First-principles data

Pt3Cu4Sn [No. 12] (in the Pt3Pd4Sn lattice) was studied in HSE06, where its computed bandgap energy equals 0.0 eV.
InB4N5 [Imm2] was studied in LDA, where its computed bandgap energy equals 1.9 eV.
Within HSE06, Cr2HfZr2S8 [No. 12] is found to have a computed bandgap energy of 0.0 eV.
Within SG4, Sr4CuAg3Zn2 [No. 8] (+2% (001) biaxial strain) is found to have a computed bandgap energy of 0.0 eV.
When unstrained Cu2HgGeS4 (high-temperature orthorhombic, Pmn21) is measured, the band gap is 1.6 eV. Within SG4, stannite Cu2HgGeS4 (+2% biaxial strain in (100), no Poisson relaxation) is found to have a computed bandgap energy of 0.0 eV.
CaGeBr6 [No. 225] was studied in PBEsol, where its computed bandgap energy equals 0.0 eV.
As measured, unstrained Bi2Se2Te (alloy, R-3m) has a band gap of 0.25 eV (ARPES at 10-80 K). Bi2Se2Te [No. 160] (+2% (0001) biaxial strain) was studied in HSE06+D3, where its computed bandgap energy equals 0.7 eV.
Within r2SCAN, ULa2O6 [No. 164] is found to have a computed bandgap energy of 2.0 eV.
Rb2CsNbO4 [I-4] was studied in vdW-DF2, where its computed bandgap energy equals 2.9 eV.
Within AM05, Mo6Al7 [No. 166] (+2% uniaxial deformation along [0001]) is found to have a computed bandgap energy of 0.0 eV.
Within HSE06+D3, C2H6Hg [P21/c] (at 1.5 GPa) is found to have a computed bandgap energy of 5.0 eV.
Ba3Sr2CaPd3Ag3 [No. 5] (+2% biaxial strain in (100), no Poisson relaxation) was studied in HSE06, where its computed bandgap energy equals 0.0 eV.
In experiments on PbI2 (P-3m1), the band gap is 2.52 eV (bulk crystal). Within evGW@r2SCAN, PbI2 [Pnma] is found to have a computed bandgap energy of 3.3 eV.
TaAsSe [Immm] was studied in HSE06, where its computed bandgap energy equals 0.0 eV.
Measurements on HgBrI (alloy, Cmc21) at ambient pressure find a band gap of 2.7 eV (approximate absorption edge from UV-vis diffuse reflectance). Within HSE06+D3, HgBrI [No. 36] (P = 1 GPa) is found to have a computed bandgap energy of 3.1 eV.
Measurements on MnAlGe (P4/nmm) find a band gap of 0 eV (metallic, no gap). Within r2SCAN, Cu2Sb-type MnAlGe is found to have a computed bandgap energy of 0.0 eV.
BaCu2O2 [I41/amd] (+1% biaxial strain in the (001) plane) was studied in r2SCAN, where its computed bandgap energy equals 1.6 eV.
Ba3CaCo2O8 [No. 164] was studied in HSE06 (remark: not the ground state), where its computed bandgap energy equals 2.8 eV.
ordered CaSi0.25Ge0.75 [No. 8] was studied in r2SCAN, where its computed bandgap energy equals 0.0 eV.
Within HSE12s, Os2BC3 [No. 42] is found to have a computed bandgap energy of 0.0 eV.
Within BEEF-vdW, Ba3Mn2FeO9 [No. 156] (+1.5% (0001) biaxial strain) is found to have a computed bandgap energy of 0.0 eV.
Fe4O5 [Cmcm] was studied in HSE12s (remark: not the ground state), where its computed bandgap energy equals 0.0 eV.
In the lab, Fe2O3 (hematite, R-3c) shows a band gap of 2.1 eV (n-type). hematite (Fe2O3) (P = 10 GPa) was studied in r2SCAN (remark: doubtful: the run may have ended in a false, metastable or unconverged electronic or spin state), where its computed bandgap energy equals 0.0 eV.
Within TASK, Li4HfS4 [I-42m] is found to have a computed bandgap energy of 4.4 eV.